formula  space group  case  functional  remark  result  experiment
In$_{3}$AlN$_{4}$  Pm, monoclinic  -0.75% biaxial strain in the (100) plane  r2SCAN  -  harmonic average of the effective mass of holes over crystal directions 0.278 m_0; energy relative to the unstrained structure 1.642 meV atom⁻¹; ⟨σ$_{∥}$⟩ (tension positive) -2.295 GPa  -
Ag$_{12}$Sn$_{3}$Sb  Pmm2, orthorhombic  -  LDA  doubtful: it includes the strain energy of another functional's geometry  ΔH$_{f}$ 0.0 eV atom⁻¹  -
Hf$_{3}$ZrC$_{4}$  R$\bar{3}$m, rhombohedral  -2.25% uniaxial strain along [0001]  PBE  -  DOS within ~0.2 eV of E$_{F}$ 0.140 states/eV per atom; energy relative to the unstrained structure 8.323 meV atom⁻¹; σ (uniaxial, tension positive) -9.093 GPa  -
Au$_{5}$Ag$_{3}$Sn$_{8}$  P$\bar{3}$m1, trigonal  -  PBE  -  DOS within ~0.4 eV of E$_{F}$ 0.355 states/eV per atom  -
Ti$_{5}$Al$_{2}$C$_{3}$ MAX phase  -  +2% uniaxial strain along [1-100], other dimensions held  CHGNet 0.3.0 (machine-learned potential)  -  energy relative to the unstrained structure 3.127 meV atom⁻¹; σ (uniaxial, tension positive) 3.811 GPa  -
NaLiTaNbO$_{6}$  C2, monoclinic  -  PBE  -  density ρ 4.964 g/cc; avg. NN distance r$_{NN}$ 2.004 Å; a-axis length 5.179 Å; lattice parameter b 9.744 Å; c 5.373 Å; β (conventional cell) 99.45 degrees  -
thortveitite-type cadmium diarsenate  -  -  PBE  -  mean atomic volume 14 Å^3/atom  volume = 13.55 Å³/atom (293 K, diffraction)
RuRh$_{3}$Co$_{2}$  C2/m, monoclinic  -  PBEsol  -  magnetic moment per atom 0.4 μB/atom  -
SnW$_{2}$MoS$_{8}$  P3m1, trigonal  -  PBE+D3(BJ)  -  ΔH$_{f}$ -0.7 eV atom⁻¹  -
diamond cubic elemental silicon  Fd$\bar{3}$m, cubic  -  SCAN  without LO-TO splitting  top zone-centre optical mode 525 cm⁻¹  highest zone-centre phonon = 520 cm⁻¹ (Raman scattering)
cubic potassium cadmium trifluoride  Pm$\bar{3}$m, cubic  -  r2SCAN+D4  -  mean atomic volume 17 Å^3/atom  KCdF3 (Pnma): volume = 16.13 Å³/atom (diffraction)
RuNi3Si8  Cmmm  +1% biaxial strain in the (001) plane  PBEsol  -  DOS within ~0.4 eV of E$_{F}$ 0.245 states/eV per atom; energy relative to the unstrained structure 2.165 meV atom⁻¹; ⟨σ$_{∥}$⟩ (tension positive) 2.601 GPa  -
HgAlGaSe$_{4}$  I$\bar{4}$, tetragonal  -  PET-MAD-S 1.6 (machine-learned potential)  -  minimum optical phonon frequency ω$_{min}$ at the Γ point (imaginary modes negative) 47.48 cm⁻¹  -
LaCBr  -  sheet  r2SCAN  -  calculated E$_{gap}$ 0.0 eV  -
AlTaO$_{4}$ (aluminium tantalate)  C2/m, monoclinic  +1.5% biaxial strain in the (001) plane  PET-MAD-S 1.6+D3(BJ) (machine-learned potential)  -  mean atomic volume 12 Å^3/atom  unstrained AlTaO4 (C2/m): volume = 11.73 Å³/atom (diffraction)
Ge$_{2}$SSe$_{3}$  -  isolated sheet  PBEsol  -  DOS within ~0.2 eV of E$_{F}$ 0.188 states/eV per atom  -
Pb2InNbO6  Amm2  +2% biaxial strain in the (100) plane, other dimensions held  HSE06  -  calculated minimum vertical band gap 3.870 eV  -
MnFeTi$_{2}$O$_{6}$  R3, rhombohedral  at 3 GPa  r2SCAN  -  mean atomic volume 10 Å^3/atom  -
HfV$_{3}$O$_{8}$  P$\bar{4}$m2, tetragonal  -  PBEsol  doubtful  ⟨d⟩ from the V site to its 4 NNs 1.891 Å  -
HfTiSSe3  P3m1  -0.75% uniaxial strain along [11-20]  PBE+D3(BJ)  -  mean strain normal to the load axis 0.139 %  -
Zr$_{2}$Ti$_{2}$CrN$_{5}$  Immm, orthorhombic  +1.5% uniaxial strain along [100]  PET-OMat-S (machine-learned potential)  -  energy relative to the unstrained structure 2.434 meV atom⁻¹; σ (uniaxial, tension positive) 4.941 GPa  -
BaAlSiH  P3m1  +3% biaxial strain in the (10-10) plane  PBE  -  mean atomic volume 22 Å^3/atom  -
cubic SrTaO$_{3}$  -  -  PBE  -  aggregate compressional wave velocity V$_{P}$ 6.124 km s⁻¹; isotropic aggregate V$_{S}$ 3.284 km s⁻¹; Θ$_{D}$ (elastic) 461.4 K  -
fcc palladium  -  -  PBEsol  -  mean atomic volume 15 Å^3/atom  volume = 14.71 Å³/atom (diffraction)
Cs2PbSe3  C2/m  at 1.5 GPa  WC  doubtful: the gap is so narrow that the bands may be inverted  harmonic average of the effective mass of holes over crystal directions 0.522 m_0  -
Pb$_{8}$SSe$_{7}$  Amm2, orthorhombic  -  RPBE  doubtful: the gap is so narrow that the bands may be inverted  conduction-band effective mass 0.14 m_0  -
InGaO$_{3}$  R32, rhombohedral  +1.2% biaxial strain in the (0001) plane  PBE  -  energy relative to the unstrained structure 3.398 meV atom⁻¹; ⟨σ$_{∥}$⟩ (tension positive) 4.083 GPa  -
HfTi3Si8  C222  -  LDA  -  a-axis length 8.235 Å; lattice parameter b 8.543 Å; c 4.798 Å; density ρ 5.379 g/cc; avg. NN distance r$_{NN}$ 2.521 Å; shortest Si–neighbor distance in the first coordination shell 2.495 Å  -
Ge$_{8}$SSe$_{5}$Te$_{2}$  Pm, monoclinic  -  rev-vdW-DF2  -  mean atomic volume 24 Å^3/atom  -
HAlO2  Pmn21  -  HSE06@PBE  -  calculated E$_{gap}$ 7.5 eV  -
orthorhombic ordered PbS0.25Se0.25Te0.5  Pmm2  -0.8% (001) biaxial strain  GFN1-xTB (tight binding)  -  energy relative to the unstrained structure 1.625 meV atom⁻¹; ⟨σ$_{∥}$⟩ (tension positive) -1.169 GPa  -
SnSiO$_{4}$  C2, monoclinic  -  SevenNet-0 (machine-learned potential)  -  bulk modulus B 21 GPa  -